Calculated properties

Be2(BO3)(OH) (Pbca)
functional: r²SCAN
ε∞: 2.54
lowest zone-center optical phonon frequency: 89 cm⁻¹
highest Γ-point phonon frequency including LO–TO splitting: 3601 cm⁻¹

CoSnTa2O8 (Cmmm)
functional: HSE06, on the structure from r²SCAN+U
ε∞: 4.47

LiGaAl3P3S2 (Cmc2_1)
functional: r²SCANh
ε∞: 5.86
lowest zone-center optical phonon frequency: 53 cm⁻¹
highest Γ-point phonon frequency including LO–TO splitting: 502 cm⁻¹

K3As4OBr2Cl4F7 (P1)
functional: HSE
ε∞: 2.53
lowest zone-center optical phonon frequency: 21 cm⁻¹
highest Γ-point phonon frequency including LO–TO splitting: 824 cm⁻¹

LiBa3Nb2O5(BO3)2F (Imm2)
functional: r²SCAN
ε∞: 3.79
lowest zone-center optical phonon frequency: 10 cm⁻¹
highest Γ-point phonon frequency including LO–TO splitting: 1405 cm⁻¹
ω_min of the polar optical modes: 10 cm⁻¹

InGa2N3 (Cc)
functional: r²SCANh
ε∞: 5.81
lowest zone-center optical phonon frequency: 88 cm⁻¹
highest Γ-point phonon frequency including LO–TO splitting: 717 cm⁻¹
measured: InGa2N3 (alloy, P63mc): electronic permittivity 5.48 (film, NIR-UV spectroscopic ellipsometry)

BaLaNiNbO6 (P2_1/m)
functional: HSE06, on the structure from r²SCAN+U
ε∞: 4.68

CsLi2Tl2ScF8 (P-3m1)
functional: r²SCAN
ε∞: 2.62
lowest zone-center optical phonon frequency: -14 cm⁻¹
highest Γ-point phonon frequency including LO–TO splitting: 613 cm⁻¹

ZnI3 (C2)
functional: r²SCANh
ε∞: 4.16
lowest zone-center optical phonon frequency: 29 cm⁻¹
highest Γ-point phonon frequency including LO–TO splitting: 198 cm⁻¹

Ba9Zr8SnO27 (P-31m)
functional: r²SCAN
ε∞: 4.44
lowest zone-center optical phonon frequency: 79 cm⁻¹
highest Γ-point phonon frequency including LO–TO splitting: 781 cm⁻¹
average frequency of the IR-active modes: 134 cm⁻¹
lowest principal value of static εr: 44.2

TiSnF6 (R-3)
functional: r²SCAN
ε∞: 3.07
lowest zone-center optical phonon frequency: 31 cm⁻¹
highest Γ-point phonon frequency including LO–TO splitting: 676 cm⁻¹
average frequency of the IR-active modes: 33 cm⁻¹

InSi2P (P2_1/m)
functional: r²SCAN
ε∞: 11.22

Ti5WO13 (C2)
functional: HSE
ε∞: 5.81
lowest zone-center optical phonon frequency: 32 cm⁻¹
highest Γ-point phonon frequency including LO–TO splitting: 1010 cm⁻¹

sodium niobate (NaNbO3) (Pc)
functional: GGA-PBEsol
ε∞: 5.47
lowest zone-center optical phonon frequency: 63 cm⁻¹
highest Γ-point phonon frequency including LO–TO splitting: 903 cm⁻¹
average frequency of the IR-active modes: 97 cm⁻¹

Li2Hf(CN2)3 (R-3c)
functional: r²SCANh
ε∞: 4.01
lowest zone-center optical phonon frequency: 23 cm⁻¹
highest Γ-point phonon frequency including LO–TO splitting: 2318 cm⁻¹

rubidium lead fluoride (RbPbF3) (R3c)
functional: r²SCAN
ε∞: 2.64
lowest zone-center optical phonon frequency: 74 cm⁻¹
highest Γ-point phonon frequency including LO–TO splitting: 397 cm⁻¹